DFT results

## ScPt2Zn [I4/mmm], -2.25% uniaxial strain along [100]
DFT-PBEsol results
lowest zone-centre optic mode frequency (negative when imaginary): 104.2 cm^-1

## FeMn2Si [F-43m], on the lattice of Mn2FeGe
PET-OMat-S (machine-learned potential) results
remark: without LO-TO splitting
highest-frequency Γ mode without LO–TO splitting: 307 cm^-1

## Mg4TeSe3 [Pm-3m], +1% biaxial strain in the (111) plane
DFT-PBEsol results
atomic volume: 22 A^3/atom

## AlIn7Sb8 [R3m]
MS1 results
remark: doubtful: it includes the strain energy of another functional's geometry
formation energy: -0.1 eV per atom

## In2Al5As4Bi3 [R3m], +0.8% uniaxial strain along [1-100]
MACE-MPA-0 (machine-learned potential) results
remark: without LO-TO splitting
highest-frequency Γ mode without LO–TO splitting: 339 cm^-1

## In4SrBaO8 [P-31m]
MACE-MPA-0 (machine-learned potential) results
lowest zone-centre optic mode frequency (negative when imaginary): -150.2 cm^-1

## Zn3Mg2S3Te2 [R3m]
DFT-r2SCAN results
formation energy: -1.0 eV per atom

## AlScSi [I4/mmm]
DFT-PBEsol results
lowest zone-centre optic mode frequency (negative when imaginary): 146.2 cm^-1
phonon-limited basal-plane resistivity at room temperature: 19.96 μΩ-cm
phonon-limited resistivity along the c axis at room temperature: 20.89 μΩ-cm
electron-phonon interaction constant lambda: 0.341
electronic MFP λe (T = 300 K): 7.777 nm

## RuRh2Zn [P4/mmm]
DFT-PBEsol results
Debye temperature derived from elastic moduli: 475.7 K

## Sr2ZnTe2F2 [P-4m2]
DFT-PBEsol results
lowest zone-centre optic mode frequency (negative when imaginary): 61.42 cm^-1
one-third of the trace of the high-frequency dielectric tensor: 5.797
orientationally averaged refractive index in the long-wavelength limit: 2.408

## MgSeO4 [Pmn2_1]
DFT-PBEsol results
bulk modulus B0: 71 GPa

## Sc4S3O5 [Cm]
DFT-PBEsol results
remark: doubtful
electron effective mass m*: 1.12 m_e

## gray Se, at 4 GPa
rev-vdW-DF2 results
atomic volume: 22 A^3/atom
experiment: Se (P3221) at ambient pressure: volume 27.10 Å³/atom (diffraction)

## CdGeBi2 [I-42d]
r2SCAN+SOC results
density of electronic states g(E) within roughly 0.2 eV on either side of the Fermi level: 0.137 states/eV per atom

## InGe2NbO8 [I-4m2]
DFT-PBEsol results
atomic volume: 11 A^3/atom

## AlGaIn3Sb5 [R3m]
PET-OMAD-S (machine-learned potential) results
atomic volume: 32 A^3/atom

## GaAu2Mn [Fm-3m], +1.2% uniaxial strain along [110]
DFT-r2SCAN results
lowest zone-centre optic mode frequency (negative when imaginary): 71.74 cm^-1

## 3R-CuScO2, +1.5% biaxial strain in the (11-20) plane, other dimensions held
rigid-ion Morse (force field) results
lowest zone-centre optic mode frequency (negative when imaginary): 42.94 cm^-1

## Co2Sn3Pb [Fmm2], at 8 GPa
DFT-HSE06 results
lowest zone-centre optic mode frequency (negative when imaginary): 104.4 cm^-1

## Cs2PbBr4 [C2/m]
PET-OMat-S (machine-learned potential) results
bulk modulus B0: 10 GPa

## Al5As2P3 [R3m]
SG4 results
formation energy: -0.4 eV per atom

## YInF6 [Fm-3m]
DFT-PBEsol results
calculated Eg^dir: 6.026 eV

## GaInLi2S4 [I-4]
SCAN0 results
calculated Eg^dir: 4.636 eV

## CrNi3S4 [P-43m]
MACE-MPA-0 (machine-learned potential) results
lowest zone-centre optic mode frequency (negative when imaginary): 73.79 cm^-1

## Mn2YSi2 [Fmmm]
DFT-PBEsol results
density of electronic states g(E) within roughly 0.4 eV on either side of the Fermi level: 0.616 states/eV per atom
electron spin polarization in an energy window around EF: -5.95 %
largest local spin magnetic moment μ_spin: 1.748 μ_B
experiment: Mn2YSi2 (I4/mmm): ordered moment 2.4 μB (for Mn, 80 K, neutron powder diffraction)

## TiZn2O4 [Pbam]
PBEsol+DMFT results
calculated band gap: 3.2 eV
experiment: TiZn2O4 (cubic inverse spinel, Fd-3m): optical gap 3.56 eV (direct Tauc plot, phase assigned within multiphase powder, diffuse reflectance Tauc plot)

## RbKCl2F2 [Cmcm]
DFT (LDA) results
remark: doubtful: it includes the strain energy of another functional's geometry
formation energy: -2.0 eV per atom

## VW3CN [Imm2]
PBEsol+DMFT results
largest paramagnetic-state d-shell local moment at long times: 0.152 μ_B
largest unscreened (instantaneous) d-shell local moment: 1.790 μ_B
quasiparticle mass enhancement factor m*/mb: 1.115

## GaNaGe [P6_3/mmc], on the lattice of NaGaSi
DFT-HSE06 results
calculated band gap: 0.7 eV

## MgLaRhSi2 [I-4m2]
MACE-MPA-0 (machine-learned potential) results
formation energy: -0.8 eV per atom

## CaLu2O4 [Cmcm]
PET-OMAD-S (machine-learned potential) results
bulk modulus B0: 118 GPa

## Al2Ga2Ca2Se7S [Pm]
DFT-r2SCAN results
atomic volume: 26 A^3/atom